zinc-blende GaAs (space group F-43m), +1% uniaxial strain along [110] | bond-order (force field) (remark: without LO-TO splitting) | top zone-centre optical mode: 304 cm-1 [expt.: unstrained GaAs (F-43m): highest zone-centre phonon = 269.1 cm⁻¹ (polycrystal, 295 K, micro-Raman)]
ScInO₃ (space group No. 161), with the lattice vectors of InGaO₃ | DFT-PBEsol (remark: without LO-TO splitting) | top zone-centre optical mode: 715 cm-1
ZrGeTe (space group No. 129), uniaxial strain ∥ [001]: +2.4% | DFT (LDA) (remark: without LO-TO splitting) | top zone-centre optical mode: 237 cm-1
rhombohedral GaLaO3 (space group R-3c), +1.2% biaxial strain in the (0001) plane | DFT-r2SCAN (remark: without LO-TO splitting) | top zone-centre optical mode: 695 cm-1
PbTiO2Te (space group P4/mmm) | MACE-MPA-0 (machine-learned potential) (remark: without LO-TO splitting) | top zone-centre optical mode: 315 cm-1
w-boron nitride (space group No. 186) | non-SCC DFTB (tight binding) (remark: without LO-TO splitting) | top zone-centre optical mode: 962 cm-1 [expt.: BN (hexagonal, AA' stacking, P63/mmc): highest zone-centre phonon = 1366 cm⁻¹ (Raman spectroscopy)]
PbTaNb₂O₆ (space group No. 38) | MACE-MPA-0 (machine-learned potential) (remark: without LO-TO splitting) | top zone-centre optical mode: 649 cm-1
CsCl-type RbBr (space group Pm-3m), +2.25% uniaxial strain along [110] | SevenNet-l3i5+D3(BJ) (machine-learned potential) (remark: without LO-TO splitting) | top zone-centre optical mode: 81 cm-1 [expt.: RbBr (Fm-3m): highest zone-centre phonon = 88 cm⁻¹ (film, far-infrared transmission)]
Ga2TeSe (space group P-6m2) | DFT (LDA) (remark: without LO-TO splitting) | top zone-centre optical mode: 302 cm-1
zirconium disulphide (ZrS₂), 2D sheet | WC (remark: without LO-TO splitting) | top zone-centre optical mode: 342 cm-1
molybdenum(IV) sulfide (MoS₂), 2D sheet, -1.5% uniaxial strain along the shortest lattice vector | DFT-r2SCAN (remark: without LO-TO splitting) | top zone-centre optical mode: 473 cm-1
ScGa2AlN4 (space group Pm) | DFT-PBE (remark: without LO-TO splitting) | top zone-centre optical mode: 678 cm-1